olivine-type Mg₂SnS₄, uniaxial strain ε = -1.2% along [010]
functional: MACE-MPA-0 (machine-learned potential)
volume: 22 Å³/atom

orthorhombic indium gallium antimonide InGa₂Sb₃ (Cmc2₁, #36)
functional: SevenNet-l3i5 (machine-learned potential)
lowest optical phonon at the zone centre (negative if imaginary): 38.42 cm⁻¹

tetragonal nickel(II) selenide (P4₂/mmc, #131), uniaxial strain ε = +3% along [001]
functional: r2SCAN
remark: doubtful: the average over energy may be far from the value at the Fermi level itself, and can even change the other way
density of states within about 0.2 eV of the Fermi level: 0.548 states/eV per atom

cubic cadmium(II) sulfide (F4̄3m, #216), uniaxial strain ε = -2% along [001]
functional: PET-OMat-S (machine-learned potential)
volume: 26 Å³/atom
lab value: unstrained CdS (F-43m): volume = 24.81 Å³/atom (diffraction)

hexagonal intermetallic MoFeSn (P6₃/mmc, #194)
functional: PBEsol
volume: 15 Å³/atom

rock-salt lead(II) selenide
functional: PBEsol
volume: 28 Å³/atom
lab value: volume = 28.67 Å³/atom (298 K, diffraction)

rhombohedral LuTeF (R3̄m, #166)
functional: PW91
computed band gap: 0.3 eV

tetragonal cesium silver oxide CsAgO (I4/mmm, #139), uniaxial strain ε = -0.75% along [100]
functional: PBEsol
volume: 26 Å³/atom
lab value: unstrained CsAgO (I4/mmm): volume = 26.96 Å³/atom (diffraction)